{"compound": "Li4Sr4As3P", "space_group": "Pm", "system": "at 2 GPa", "method": "PBEsol+D3(BJ)", "theoretical band gap [eV]": 0.99}
{"compound": "In3GaTe2S2", "space_group": "F222", "system": "at 3 GPa", "method": "WC", "theoretical band gap [eV]": 0.00}
{"compound": "L12 FePd3", "system": "-0.8% uniaxial strain along [110]", "method": "HISS", "theoretical band gap [eV]": 0.00, "lab value": "unstrained FePd3 (Pm-3m): band gap = 0 eV (a metal, no gap)"}
{"compound": "delafossite YCuO2", "space_group": "R-3m", "system": "+1.2% biaxial strain in the (10-10) plane", "method": "HSE06", "theoretical band gap [eV]": 3.97, "lab value": "unstrained YCuO2 (phase not stated): optical gap = 3.5 eV"}
{"compound": "MnPtCu2", "space_group": "P4/mmm, #123", "system": "at 2.5 GPa", "method": "HISS", "theoretical band gap [eV]": 0.00}
{"compound": "W3MoS7Se", "system": "two-dimensional crystal", "method": "WC", "theoretical band gap [eV]": 1.67}
{"compound": "La2CoIr3B4C2", "space_group": "P4_2/nnm, #134", "method": "r²SCAN", "theoretical band gap [eV]": 0.00}
{"compound": "Cs4MgCdSn2", "space_group": "C2/m, #12", "system": "C2/m order with 33% unlike pairs", "method": "r2SCANh", "theoretical band gap [eV]": 0.84}
{"compound": "FeBi6O12", "space_group": "R-3, #148", "method": "PBEsol", "theoretical band gap [eV]": 0.00}
{"compound": "Ba4Zn2Al", "space_group": "R-3m, #166", "method": "LDA (VWN)", "theoretical band gap [eV]": 0.00}
{"compound": "Cd4ZnO5", "space_group": "I4", "method": "SCAN", "remark": "doubtful: the gap is so narrow that the bands may be crossed or inverted", "theoretical band gap [eV]": 0.07, "lab value": "Cd0.8Zn0.2O (alloy, Fm-3m): optical gap = 2.52 eV (film, Optical gap)"}
{"compound": "Pd5Cu3", "space_group": "C2/m", "method": "HSE06", "theoretical band gap [eV]": 0.00}